Simulation summary

With OFR2, we obtain for rhombohedral Ge2Bi2S2Te3 in R3m (biaxially strained by +0.8% in the (0001) plane) a calculated smallest direct gap of 0.698 eV.
Calculations on Ca5Pt4 in C2/m (+2.25% biaxial strain in the (001) plane) with PBEsol yield a volume of 24 Å³/atom.
Measurements on HBr (Cmc21) at ambient pressure find a volume of 23.36 Å³/atom (diffraction). Calculations on cubic HBr in Fm-3m (under 1.5 GPa) with r²SCAN+rVV10 yield a volume of 14 Å³/atom.
Calculations on tetragonal EuMg2Ag4 in I4/mmm with SevenNet-0 (machine-learned potential) yield a shear modulus (Hill average) of 16.87 GPa, a Young's modulus (Hill average) of 45.96 GPa, an elastic constant C11 of 84.08 GPa, an elastic constant C12 of 53.30 GPa, an elastic constant C13 of 30.79 GPa and an elastic constant C33 of 101.0 GPa.
Experiment gives C4H5BrN2O (P-1) at ambient pressure a volume of 11.53 Å³/atom (293 K, diffraction). Calculations on triclinic C4H5BrN2O in P-1 (under 4 GPa) with r²SCAN+rVV10 yield a volume of 9 Å³/atom.
With evGW0@r²SCAN, we obtain for RbBaCl3 in R-3 (on the lattice of RbPbCl3) a calculated smallest direct gap of 8.274 eV.
Calculations on orthorhombic Ta3W2Co in Cmmm with PET-OMat-S (machine-learned potential) yield a volume of 16 Å³/atom.
With PBEsol, we obtain for tetragonal FeCoPt6 in I4/mmm a volume of 14 Å³/atom.
Calculations on Mg8SeTe7 in Fmm2 (+1.5% biaxial strain in the (100) plane) with DD-RSH-CAM yield a calculated smallest direct gap of 3.342 eV.
Calculations on tetragonal Hf5Hg4Al in P4/mmm (same cell size and shape as Hf5Zn4Al) with HSE06 yield a density of states within about 0.2 eV of the Fermi level of 0.343 states/eV per atom.
With PBEsol, we obtain for monoclinic Au8Zn2Mg in C2/m (same cell size and shape as Au8Zn2Ga) (remark: doubtful) a mean distance to the nearest neighbour of 2.717 Å.
Calculations on tetragonal MnFePd2 in I4/mmm with PBEsol (remark: not the ground state; doubtful: it relaxed to a cell whose proportions differ from the given one's by over 8%) yield a calculated band gap of 0.0 eV.
Calculations on TiNi4Al5 in P4/mmm with mBEEF (remark: doubtful: it includes the strain energy of another functional's geometry) yield an energy of formation of -0.7 eV/atom.
Calculations on orthorhombic Ca2Ni2Cu in Immm with PBEsol yield an elastic Debye temperature of 336.9 K.
Calculations on rhombohedral CaGeS2O8 in R-3m with PBEsol yield an energy of formation of -1.7 eV/atom.
With MACE-MPA-0 (machine-learned potential), we obtain for Hf2TiIrO8 in C2/m an energy of formation of -2.8 eV/atom.
Calculations on tetragonal Cs2UO4 in I4/mmm (biaxially strained by +0.75% in the (001) plane) with r2SCAN yield a volume of 21 Å³/atom.
With PBEsol, we obtain for tetragonal VW4Ge3 in I4/mcm (biaxially strained by +1.5% in the (001) plane) an energy relative to the unstrained cell of 9.279 meV/atom and a mean in-plane stress, positive in tension of 6.683 GPa.
Calculations on Fe3Cu in P4/mmm (on the lattice of Fe3Ir) with r2SCAN yield a bulk modulus of 112 GPa.
With SCAN, we obtain for CsKMgPb in Ama2 a volume of 44 Å³/atom.
With PBEsol, we obtain for monoclinic CaFeOTe in P21/m (biaxially strained by +1% in the (001) plane) a calculated band gap of 0.5 eV.
With rev-vdW-DF2, we obtain for rhombohedral As8S9 in R-3m an energy of formation of -0.2 eV/atom.
With rVV10, we obtain for triclinic C6H5BrN2 in P-1 (remark: doubtful) a hole mass (harmonic mean over directions) of 3.588 m_e.
Calculations on hexagonal ScCu2Al3 in P6/mmm with PBEsol (remark: without LO-TO splitting) yield a top optical phonon of 518 cm-1.